Simulation summary

1. Y5Ru2Zn (space group I4/mcm, no. 140): r2SCAN formation energy -0.32 eV/atom
2. RaMgF4 (space group Cmc2_1, no. 36): r2SCAN formation energy -3.97 eV/atom
3. potassium bifluoride (KHF2) (space group R-3m, no. 166): r2SCAN formation energy -2.41 eV/atom [experimental value: KHF2 (I4/mcm): formation enthalpy = -927.8 kJ/mol (298.15 K, evaluated thermochemical table)]
4. Ca2Zn(PO4)2·2H2O (space group P-1): r2SCAN formation energy -2.27 eV/atom
5. Y2PtAg (space group Fm-3m, no. 225): r2SCAN formation energy -0.81 eV/atom
6. Rb3Sb2I6Cl3 (space group P-3m1): r2SCAN+rVV10 formation energy -1.17 eV/atom
7. V6MoGe2 (space group C2/m, no. 12): r2SCAN formation energy -0.26 eV/atom
8. KTlFe2Br8 (space group P-1, no. 2): r2SCAN+U+rVV10 formation energy -0.92 eV/atom
9. NaTcRhP2 (space group I-4m2): r2SCAN formation energy -0.73 eV/atom
10. FeRh2Se4 (space group Cm, no. 8): r2SCAN formation energy -0.44 eV/atom
11. Sc4HfZr3 (space group C2/m): r2SCAN formation energy 0.06 eV/atom
12. LaY2Ga6 (space group P6/mmm, no. 191): r2SCAN formation energy -0.78 eV/atom